First-principles data

Formula	Symmetry	Case	measured	Method	Remark	Volume per atom [Å3/atom]
CoNb2O6	P42/mnm, tetragonal	-	CoNb2O6 (Pbcn): volume 11.32 Å³/atom (diffraction)	MACE-MPA-0 (machine-learned potential)	-	11.9
Ba2FeTaO6	P4/mmm, tetragonal	-	-	PBE	not the ground state	13.9
GeAs2S2Te2	Imm2	-	-	r²SCAN	-	25.3
Fe7Co	Im-3m, cubic	-1% biaxial strain in the (001) plane	-	r²SCAN	-	11.5